Calculated properties

At the PBE+U level, half-Heusler TiNiSb shows a computed band gap of 0.00 eV.

At the r2SCAN0 level, LiYF4 in I41/a (on the r2SCAN structure) shows a computed band gap of 11.58 eV. Experiment gives it an optical gap of 10.5 eV (host band transition energy).

At the r2SCAN0 level, 1T-ZrSe₂ in P-3m1 shows a computed band gap of 2.02 eV. Experimentally, ZrSe2 (P-3m1) has a band gap of 1.2 eV.

At the G₀W₀@r2SCAN level, Pb₂NbO₂(SeO₃)₂Cl in P2₁ (on the r2SCAN structure) shows a computed band gap of 4.38 eV. In the lab, Pb2NbO2(SeO3)2Cl (monoclinic) shows a band gap of 3.67 eV.

According to r2SCAN with its own U and V, Sr₂CaWO₆ in P2₁/c (on the r2SCAN structure) has a computed band gap of 4.39 eV. When it is measured, the band gap is 3.51 eV (double perovskite, powder, optical gap quoted from earlier work).

According to rev-vdW-DF2, orthorhombic As₂O₅ has a computed band gap of 1.76 eV.

According to an optimally tuned hybrid with spin-orbit coupling, LiBaB₉O₁₅ in R-3c (on the r2SCAN structure) has a computed band gap of 9.62 eV.

At the r2SCAN0 level, K₃Ta₂AsS₁₁ in Cc shows a computed band gap of 3.70 eV. Experimentally, it has an optical gap of 2.21 eV (powder, electronic absorption spectroscopy).